First-principles data

crystal & symmetry & system & method & cell volume per atom [Å3/atom] & measured \\
\hline
silver indium ditelluride (AgInTe$_2$) & R$\bar{3}$m & - & PET-OMAD-S (machine-learned potential) & 26.1 & AgInTe2 (I-42d): volume = 33.02 Å³/atom (diffraction) \\
Al$_2$V & P6/mmm & - & DFT-r2SCAN & 14.5 & - \\
AgCsPo & P4/nmm & - & PBEsol+D3(BJ)-ATM+SOC & 34.0 & - \\
HgN$_2$Sn & I$\bar{4}$2d & - & DFT-HSE06 & 15.9 & - \\
IrPTe & P2$_1$3 & - & r2SCAN+D3(BJ)-ATM & 18.4 & - \\
InY$_4$Zn & P4/mmm & - & OFR2 & 26.9 & - \\
AuGeIn$_2$Sr & I4mm & +0.5% uniaxial strain along [110] & rVV10 & 26.3 & - \\
GeIKO$_6$ & P312 & +1.2% uniaxial strain along [1-100] & r2SCAN+D3(BJ) & 14.5 & - \\
As$_4$BeSiSnZn & I$\bar{4}$ & - & MACE-MPA-0 (machine-learned potential) & 22.7 & - \\
Co$_4$GaMoRh$_2$ & P4/mmm & - & DFT-PBEsol & 11.9 & - \\
Cs2Li4PSb & Pmm2 & - & PET-MAD-S 1.6 (machine-learned potential) & 28.5 & - \\
Cu$_4$HfPt & F$\bar{4}$3m & - & SOGGA11 & 14.2 & - \\
Bi$_3$O$_2$SbTe$_4$ & Cm & - & BEEF-vdW & 30.9 & - \\
NbPdTiZr & Cmm2 & - & DFT-PBEsol & 17.3 & - \\
Lu3C2 & P-3m1 & - & MACE-MPA-0 (machine-learned potential) & 19.2 & - \\
PtV$_4$ & R$\bar{3}$m & - & DFT-r2SCAN & 13.5 & - \\
Zn2SiO4 & Fd-3m & - & PBEsol+U+SOC & 9.7 & Zn2SiO4 (R-3): volume = 12.46 Å³/atom (diffraction) \\
BeSe$_2$Te$_3$Zn$_4$ & Cm & at 3 GPa & DFT-HSE06 & 24.0 & - \\
AgPd$_3$Ta$_2$ & P4mm & - & DFT (LDA) & 15.5 & - \\
Sc2AlN3 & I4/mmm & +2.25% uniaxial strain along [001] & SCAN & 10.6 & - \\
SrAu2AgAl2 & C2/m & - & DFT-HSE06 & 21.4 & - \\
AlCNb$_3$ & Pm$\bar{3}$m & - & DFT-r2SCAN & 15.8 & - \\
CaAuZn2Ge & I4mm & - & AM05 & 18.9 & - \\
GaMoN$_2$ & P3m1 & - & OFR2 & 11.6 & - \\